PbBr2 (plumbous bromide) (space group No. 64) (under biaxial strain of +3% in the (001) plane, other dimensions fixed) was studied in PBE0@PBE, where its theoretical min. direct gap equals 4.271 eV. In experiments on unstrained PbBr2 (Pnma), the band gap is 4.1 eV (8 K, two-photon excitation spectroscopy).

wurtzite aluminium arsenide (space group No. 186) was studied in PBE, where its theoretical density equals 3.587 g/cm3, its average distance from each atom to its closest neighbor equals 2.481 Å, its lattice parameter a equals 4.047 Å, its unit cell dimension c equals 6.652 Å and its shortest Al nearest-neighbor distance equals 2.481 Å. In experiments on AlAs (zincblende, F-43m), the density is 3.76 g/cm³ (calculated from lattice parameter).

AgNiVO4 (space group Pnma) was studied in r2SCAN, where its magnetic moment per atom equals 0.00 μB/atom.

hexagonal GST147 (space group No. 164) (under biaxial strain of -2.4% in the (0001) plane) was studied in HSE03, where its theoretical min. direct gap equals 0.513 eV.